Mg2Si (Fm-3m) by GGA-PBE => volume 21.4 Å³ per atom; vs lab value: volume 21.34 Å³/atom (diffraction)
cubic AlPtZn (F-43m, no. 216) by GGA-PBE => volume 17.6 Å³ per atom
rhombohedral Ir3O8Ru (R-3, no. 148), (11-20) in-plane biaxial strain of +1% by GGA-PBE => volume 10.0 Å³ per atom
GeSi3C4 (Cm), -1% biaxial strain in the (001) plane by GGA-PBE => volume 11.2 Å³ per atom
In3GaO6 (R3), +2.4% uniaxial strain along [0001] by GGA-PBE => volume 12.5 Å³ per atom
trigonal ordered W0.5Mo0.5STe (P3m1, no. 156), (0001) in-plane biaxial strain of +4.5% by PET-OMat-S+D3(BJ) (machine-learned potential) => volume 21.9 Å³ per atom
tetragonal ordered PbHf0.5Zr0.5O3 (P4/mmm, no. 123), pressurized to 4 GPa by LDA => volume 13.5 Å³ per atom
tetragonal AlMn2Zn (P4/mmm, no. 123) by PET-OMat-S (machine-learned potential) => volume 13.4 Å³ per atom
MgZnO2 (P-3m1), +2.4% uniaxial strain along [11-20] by GGA-PBEsol => volume 9.6 Å³ per atom
InAlSb2 (P3m1) by r²SCAN => volume 32.2 Å³ per atom
monoclinic ordered SnSe0.75S1.25 (Cm, no. 8), (001) in-plane biaxial strain of +2.25% by PET-MAD-S 1.6+D3(BJ) (machine-learned potential) => volume 24.7 Å³ per atom
Bi2RuAlO6 (P4/mmm) by GGA-PBEsol => volume 11.4 Å³ per atom
monoclinic ordered Sn0.5Si0.5O2 (P2, no. 3) by GGA-PBEsol => volume 14.0 Å³ per atom
palladium by GGA-PBE => volume 15.4 Å³ per atom; vs lab value: volume 14.75 Å³/atom (diffraction)
indium phosphide, (001) in-plane biaxial strain of -1.5% by PBE+D3(BJ) => volume 25.4 Å³ per atom; vs lab value: unstrained InP (F-43m): volume 25.41 Å³/atom (diffraction)
tetragonal Al3CoCu2 (P4/mmm, no. 123) by PET-OMat-S (machine-learned potential) => volume 12.7 Å³ per atom